{"formula": "Ti6CN5", "sg": "No. 10", "case": "+3% [010] uniaxial strain", "xc": "PBEsol", "remark": "doubtful: the average over energy may be far from the value at the Fermi level itself, and can even change the other way", "density of electronic states g(E) within roughly 0.4 eV on either side of the Fermi level [states/eV per atom]": 0.388}
{"formula": "Co3Mo", "sg": "No. 221", "xc": "rSCAN", "net spin moment [μB per atom]": 0.29}
{"formula": "Bi2HfSrSb4", "sg": "No. 123", "case": "(001) plane strained biaxially by +2%", "xc": "PBEsol", "lattice strain perpendicular to the (001) planes [%]": -2.739}
{"formula": "CaMgS2", "sg": "P4/mmm", "xc": "PET-MAD-S 1.6 (machine-learned potential)", "V/N [Å3/atom]": 20.6}
{"formula": "PdPtGeSi", "sg": "P4mm", "xc": "SevenNet-l3i5 (machine-learned potential)", "remark": "doubtful: it relaxed to a cell whose proportions differ from the given one's by over 8%", "V/N [Å3/atom]": 15.6}
{"formula": "ZrMoN2", "sg": "P4/mmm", "xc": "RPBE", "density of electronic states g(E) within roughly 0.2 eV on either side of the Fermi level [states/eV per atom]": 0.636, "avg. Fermi velocity vF [10⁵ m/s]": 4.977}
{"formula": "BiBaO2Cl", "sg": "No. 63", "case": "(001) plane strained biaxially by -2%", "xc": "PBE+D4", "average electron effective mass [mₑ]": 0.70}
{"formula": "Sr3Ir2O7", "sg": "Ccce", "case": "+2% uniaxial strain along [100]", "xc": "PBEsol", "V/N [Å3/atom]": 13.1}
{"formula": "CsCl-type TlCa", "xc": "PBE", "V/N [Å3/atom]": 29.8, "expt.": "volume 28.47 Å³/atom (diffraction)"}
{"formula": "PtFe6O8", "sg": "No. 12", "xc": "r2SCAN", "largest local spin magnetic moment μ_spin [μB]": 3.640}
{"formula": "β-copper(I) tetraiodomercurate(II)", "xc": "GLLB-SC", "calculated Eg^dir [eV]": 1.692, "expt.": "Cu2HgI4 (I-42m): band gap 1.96 eV (film, optical measurement)"}
{"formula": "AlScY2N4", "sg": "No. 166", "case": "(10-10) plane strained biaxially by +1.5%", "xc": "PBE", "calculated band gap [eV]": 0.37}
{"formula": "sodium selenide", "sg": "No. 194", "case": "under 0.5 GPa", "xc": "PBE", "directional harmonic mean hole mass ⟨1/mh*⟩⁻¹ [mₑ]": 0.380}
{"formula": "Zn4SSe2Te", "sg": "No. 25", "case": "-2% [100] uniaxial strain", "xc": "PBEsol", "strain-induced change in total energy [meV per atom]": 2.466, "applied uniaxial stress (σ > 0 for tension) [GPa]": -1.633}
{"formula": "GeGa2Te4", "sg": "No. 160", "xc": "r2SCAN", "remark": "doubtful: it includes the strain energy of another functional's geometry", "E_form [eV per atom]": -0.18}
{"formula": "SnGeSi2O8", "sg": "No. 5", "case": "+1.6% [100] uniaxial strain", "xc": "SevenNet-0 (machine-learned potential)", "V/N [Å3/atom]": 16.5}
{"formula": "MoWP2Cl2", "sg": "No. 187", "xc": "RPBE", "calculated band gap [eV]": 0.00}
{"formula": "ZrTiO4", "sg": "P-4m2", "xc": "PBE", "V/N [Å3/atom]": 10.9}
{"formula": "lanthanum aluminate", "sg": "No. 140", "xc": "PBEsol", "V/N [Å3/atom]": 10.8, "expt.": "LaAlO3 (Pm-3m): volume 11.11 Å³/atom (diffraction)"}
{"formula": "AlCuGeSe4", "sg": "No. 82", "case": "(100) plane strained biaxially by +1%", "xc": "PBEsol", "remark": "doubtful", "average electron effective mass [mₑ]": 0.14}
{"formula": "TaInSe4", "sg": "No. 65", "xc": "PBEsol+D3(BJ)-ATM+SOC", "density of electronic states g(E) within roughly 0.2 eV on either side of the Fermi level [states/eV per atom]": 0.224}
{"formula": "SnBi", "sg": "I-4m2", "xc": "PET-OMat-S (machine-learned potential)", "lowest optical phonon frequency at Γ (imaginary shown as negative) [cm-1]": 30.98}
{"formula": "SbB3N4", "sg": "No. 38", "xc": "rVV10", "density ρ [g/cc]": 3.211, "average nearest-neighbor distance [Å]": 1.516, "a [Å]": 2.665, "lattice parameter b [Å]": 13.38, "cell parameter along the c axis [Å]": 12.19, "⟨d⟩ from the Sb site to its 3 NNs [Å]": 2.183}
{"formula": "ordered Si0.5Sn0.5", "sg": "No. 194", "xc": "PBEsol", "Hill shear modulus [GPa]": 37.24, "polycrystalline Young's modulus (Hill) [GPa]": 92.98, "c11 [GPa]": 117.8, "c12 [GPa]": 39.37, "c13 [GPa]": 28.42}